DFT results

ordered MgTe0.75S0.25 [No. 25] by r2SCAN+rVV10 → V/N 30.3 Å^3/atom
InScY [No. 194] by r2SCAN+rVV10 → V/N 25.6 Å^3/atom
CdI2-type magnesium iodide by r2SCAN+rVV10 → V/N 34.3 Å^3/atom [experiment: volume 34.18 Å³/atom (150 K, diffraction)]
FeSe2 (iron diselenide) [No. 1] by r2SCAN → V/N 23.7 Å^3/atom [experiment: FeSe2 (Pnnm): volume 16.48 Å³/atom (50 K, diffraction)]
Cs5AsS4Cl2 [Amm2] by HSEsol → V/N 38.7 Å^3/atom
La12Ga20O47Te [P1] by HSE06 → V/N 13.1 Å^3/atom
CuNi2O4 [I41/amd] by r2SCAN → V/N 9.5 Å^3/atom
Ca3Zn2Ge3 [Cmcm] by r2SCAN → V/N 21.5 Å^3/atom